* Ba6Mg7H26 in Immm: DFT (r2SCAN) average volume per atom 13.1 Å³/atom
* sodium iron bromide (Na2FeBr4) in Cmmm: r2SCAN+U average volume per atom 28.3 Å³/atom
* paralstonite BaCa(CO3)2: PBE0 average volume per atom 13.5 Å³/atom; vs experiment: volume = 13.41 Å³/atom (diffraction)
* yttrium molybdenum nitride (YMoN3) in Pna21: DFT (r2SCAN) average volume per atom 12.2 Å³/atom
* SnTe2S6 in P-31m: DFT (PBE) average volume per atom 28.7 Å³/atom
* Ni2MnF6 in Cmmm: DFT (PBE) average volume per atom 12.1 Å³/atom
* lanthanum yttrium aluminum oxide (LaYAl2O6) in Imm2: hybrid DFT (HSE06) average volume per atom 10.5 Å³/atom
* Lu4(CN2)3Cl6 in P1: DFT (PBE) average volume per atom 22.7 Å³/atom
* manganese rhodium nitride (Mn3RhN) in P-4m2: DFT (PBE) average volume per atom 11.6 Å³/atom; vs experiment: Mn3RhN (Pm-3m): volume = 12.21 Å³/atom (diffraction)
* strontium iridium arsenide (SrIr2As2) in I4/mmm: DFT (PBE) average volume per atom 20.5 Å³/atom
* manganese chromium technetium oxide (MnCrTcO6) in P42nm: r2SCAN+U average volume per atom 10.0 Å³/atom
* Pd(CN)2 in Cmmm: HSEsol average volume per atom 20.2 Å³/atom
* Sr2N2(CN2) in C2/m, without spin polarization: DFT (r2SCAN) average volume per atom 16.5 Å³/atom
* BaTaCN in P4/nmm: hybrid DFT (HSE06) average volume per atom 17.3 Å³/atom
* Eu2IrPd intermetallic in Fm-3m: DFT (r2SCAN) average volume per atom 22.0 Å³/atom
* MoH2S2 in P-6m2: r2SCAN+rVV10 average volume per atom 15.5 Å³/atom
* COS in R3m: r2SCAN+D4 average volume per atom 21.0 Å³/atom
* manganese tungsten oxide (Mn3W2O12) in P-3: DFT (PBE) average volume per atom 12.4 Å³/atom
* yttrium platinum boride (YPt2B2) in C2/c, without spin polarization: DFT (PBE) average volume per atom 14.6 Å³/atom
* potassium hafnium sulfide (K2HfS3) in C2/m: DFT (r2SCAN) average volume per atom 25.1 Å³/atom
* yttrium cobalt iridium boride (Y2Co2IrB6) in Cmmm: DFT (r2SCAN) average volume per atom 10.8 Å³/atom
* cobalt iron oxide (Co3Fe8O16) in P2: r2SCAN+U average volume per atom 10.8 Å³/atom
* lanthanum lutetium oxide (LaLuO3) in R3c: PBE0 average volume per atom 15.1 Å³/atom
* Ba2MnPb2 in Ibam: DFT (r2SCAN) average volume per atom 38.7 Å³/atom